Calculated properties

At the RPA@r²SCAN level, KTaO3 in Pm-3m (started as P4mm) shows an energy relative to the Pm-3m structure of -0.29 meV/atom. According to DFT (PBEsol), tetragonal BaSe3 (barium triselenide) in P-42_1m (under uniaxial strain of +1.2% in the [100] direction) has an energy relative to the unstrained cell of 0.431 meV/atom and a uniaxial stress, positive in tension of 0.424 GPa. At the MEAM (force field) level, rhombohedral MoPd4 in R-3m (-1.5% (0001) biaxial strain) shows a lowest optical phonon at the zone centre (negative if imaginary) of 53.85 cm⁻¹. At the HSE06 hybrid DFT level, orthorhombic Ga2BiSbO8 in Immm (keeping the Al2BiSbO8 lattice) shows a computed smallest direct gap of 2.317 eV. According to AM05, cubic CsLiSeO4 in F-43m has a volume of 19.9 Å³ per atom. At the DFT (PBEsol) level, tetragonal Au2Ag in I4/mmm shows a formation energy of -0.02 eV per atom. At the HSE06 hybrid DFT level, HfNi6Sb in P4/mmm shows a formation energy of -0.31 eV per atom. At the PBEsol+DMFT level, tetragonal Rh2CoAl3 in P4/mmm shows a largest lasting moment of a d shell in the paramagnet of 0.253 μB, a largest instantaneous moment of a d shell of 1.356 μB and a mass enhancement of the quasiparticles of 1.421. At the rMS-RPBEl level, orthorhombic PdPt5Ag2 in Immm (under uniaxial strain of +1.6% in the [001] direction) shows a density of states within about 0.2 eV of the Fermi level of 0.929 states/eV per atom, an energy relative to the unstrained cell of 1.860 meV/atom and a uniaxial stress, positive in tension of 2.518 GPa. At the rVV10 level, WSn2SSe5 in P3m1 shows a formation energy of -0.23 eV per atom. At the PET-OMAD-S (machine-learned potential) level, rhombohedral InB3P4 in R3m (pressurized to 10 GPa) shows a volume of 13.1 Å³ per atom. According to r²SCAN+D3(BJ)-ATM, tetragonal AlP (aluminum monophosphide) in P4_2/mnm (-3% (100) biaxial strain) (remark: without LO-TO splitting) has a highest zone-center phonon of 486 cm⁻¹. At the r²SCAN+rVV10 level, rhombohedral GeBi2SeTe3 in R3m shows a computed smallest direct gap of 0.230 eV. According to r2SCAN meta-GGA, orthorhombic FrCs3Pt2H4 in Amm2 has a highest zone-centre vibration of the computed cell of 1985 cm⁻¹ and an energy of mixing from Fr2PtH2 and Cs2PtH2 in the I4/mmm structure of 0.593 meV/atom. At the DFT (PBEsol) level, monoclinic Sr5MgSeS5 in Cm shows a longitudinal speed of sound in a polycrystal of 5.065 km/s, a transverse speed of sound in a polycrystal of 2.944 km/s and an elastic Debye temperature of 330.0 K. At the HSE06 hybrid DFT level, tetragonal ordered Ba0.5Sr0.5Mg in P4/mmm shows a lowest optical phonon at the zone centre (negative if imaginary) of 43.24 cm⁻¹. According to PET-MAD-S 1.6 (machine-learned potential), monoclinic ordered AlSn0.5Ge0.5Se1.5S0.5 in Cm has a volume of 24.5 Å³ per atom. According to HSE06 hybrid DFT, orthorhombic AlNbO4 (aluminum orthoniobate) in Cmmm has a longest distance from Nb to its first shell of neighbours of 1.975 Å. At the WC level, tetragonal ordered Mg0.5Hg0.25Zn0.25Te in P-4m2 shows a volume of 32.4 Å³ per atom. At the r2SCAN meta-GGA level, tetragonal scheelite bismuth vanadium tetraoxide (-1% (001) biaxial strain) shows a static dielectric constant of 62.5. When unstrained BiVO4 (C2/c) is measured, the static permittivity is 68 (ceramic, microwave frequency). According to HSE06 hybrid DFT, Ag2ZnSiO4 in Pc (+3% biaxial strain in the (001) plane) has a computed smallest direct gap of 2.200 eV, an energy relative to the unstrained cell of 8.446 meV/atom and a mean in-plane stress, positive in tension of 3.458 GPa. According to DFT (PBEsol), cubic Cu4SnBi in F-43m has a bulk modulus of 109 GPa. At the TPSS level, L10 AuCu in P4/mmm (+1% uniaxial strain along [110]) shows a volume of 14.5 Å³ per atom. As measured, unstrained AuCu (P4/mmm) has a volume of 14.39 Å³/atom (diffraction). At the HSE06 hybrid DFT level, rhombohedral Cd6ZnTe7 in R3m (remark: without LO-TO splitting) shows a highest zone-center phonon of 183 cm⁻¹.